Computed values

scacchite (manganese(II) chloride) in R-3m, rhombohedral | PBE | formation energy: -1.1 eV/atom; vs experimental value: formation enthalpy -481.4 kJ/mol (298 K, quoted from the National Bureau of Standards tables)
hexagonal TaFe2 in P63/mmc, hexagonal | B3LYP | formation energy: 0.0 eV/atom; vs experimental value: formation enthalpy -13.8 kcal/mol, or -0.199 eV/atom (298 K)
BaZnP2O7 in P-1 | revPBE+D3 | formation energy: -2.3 eV/atom
Bi2ZnB2O7 in Pba2 | HSEsol | formation energy: -1.9 eV/atom
orthorhombic CsYZnSe3 in Cmcm, orthorhombic | HSE06 | formation energy: -1.6 eV/atom
orthorhombic Ba2YGaTe5 in Cmc21, orthorhombic | r2SCAN+D3 | formation energy: -1.6 eV/atom
yttrium iron garnet (YIG) | HSEsol | formation energy: -2.6 eV/atom; vs experimental value: formation enthalpy -4980 kJ/mol (cubic garnet, powder, 298 K, oxide melt drop solution calorimetry)
cubic europium hexaboride (EuB6) in Pm-3m, cubic | BEEF-vdW | formation energy: -0.5 eV/atom
orthorhombic Ni4B3 in Pnma, orthorhombic | PBE | formation energy: -0.3 eV/atom; vs experimental value: formation enthalpy -179.1 kJ/mol, or -0.2652 eV/atom (orthorhombic, 298 K)
cubic Pd2ZrGa in Fm-3m, cubic | MS2 | formation energy: -0.8 eV/atom
KSb5S8 in Pc | PBEsol | formation energy: -0.4 eV/atom
rock-salt calcium telluride in Fm-3m, cubic | optB88-vdW | formation energy: -1.8 eV/atom; vs experimental value: formation enthalpy -65 kcal/mol (NaCl type, 298 K)